Simulation summary

With r²SCAN+rVV10, we obtain for LaWB4 [Cmmm, No. 65] a net moment of 0.0 μB per atom.
Calculations on Tl2WO6 [Pbcn, No. 60] with HSE06 yield a calculated least direct gap of 1.65 eV.
With DD-RSH-CAM with spin-orbit coupling, we obtain for Ca2MgTe3 [P6_3/mcm, No. 193] a calculated band gap of 2.2 eV.
Calculations on a Sn_Ga center in Ga2AlN3 [Imm2, No. 44] with a hydrogen-like model (on r²SCAN's band mass) (remark: a hydrogen-like estimate) yield a defect's deepest level by HSE06, from the nearer band edge of 0.04 eV and a dopant donor level below the conduction-band bottom, by HSE06 of 0.04 eV.
With r²SCAN+rVV10, we obtain for BaCuP [P6_3/mmc, No. 194] a density of 5.58 g/cm³, an energy above competing phases of -56 meV/atom, a cohesive energy of 4.20 eV/atom and a states at Fermi level of 0.11 per eV per atom.
Calculations on Bi7RuO8(NO3)8 [P2, No. 3] with r²SCAN+rVV10 yield an energy of formation of -0.7 eV per atom.
With r2SCAN, we obtain for the (102) surface of TiTaMo4 [P4/mmm, No. 123] a work function of 4.3 eV.
Calculations on LaAlN2 [I-42d, No. 122] with r2SCAN yield a bulk modulus of 140 GPa.
With r²SCAN+rVV10, we obtain for Ra2CdO3 [Imm2, No. 44] a volume of 20 Å³ per atom.
Calculations on Sc2HfWOs4 [R-3m, No. 166] with r2SCAN yield an energy of formation of -0.5 eV per atom.
With r²SCAN+rVV10, we obtain for arsenious sulfide [Ia-3, No. 206] a volume of 24 Å³ per atom. As measured, As2S3 (P21/c) has a volume of 23.38 Å³/atom (diffraction).
Calculations on Mg7Be16N15 [C2/m, No. 12] with r2SCAN yield a bulk modulus of 191 GPa.
With PBEsol, we obtain for BaNiC2 [I-4m2, No. 119] a density of 4.52 g/cm³ and an energy above competing phases of 152 meV/atom.
With r²SCAN+rVV10, we obtain for AlTi2Se4 [C2/m] an energy of formation of -1.2 eV per atom.
Calculations on the (001) surface of TaW3B4 [Pm] with PBEsol yield a surface energy of 3.2 J/m².
With r²SCAN+rVV10, we obtain for Si4O5(BO3)2 [P1, No. 1] a volume of 13 Å³ per atom.
Calculations on Ag2Cd2Be2AlBS8 [P-4] with HSE06 yield a calculated band gap of 3.1 eV.
Calculations on Rb3Bi7O9Te3 [P63] with r2SCAN yield an energy of formation of -1.2 eV per atom.
Calculations on Rh2Ge3O9 [C2/c, No. 15] with r2SCAN yield a bulk modulus of 226 GPa.
Calculations on Li2CdTiTe4 [I-42m] with r²SCAN+rVV10 yield a bulk modulus of 29 GPa.
With r²SCAN+rVV10, we obtain for the (010) surface of Ga2SeS [Pmn21] a surface energy of 0.5 J/m².
With r2SCAN, we obtain for NaTa7Nb2C9 [P2/m, No. 10] an energy of formation of -0.6 eV per atom.
Calculations on Y6Zr3N8F2 [P-1, No. 2] with r²SCAN+rVV10 yield a density of 5.80 g/cm³, an energy above competing phases of 180 meV/atom, a cohesive energy of 6.62 eV/atom and a states at Fermi level of 0.18 per eV per atom.
With r2SCAN, we obtain for CuSi2N3 [Cc, No. 9] a calculated band gap of 1.9 eV.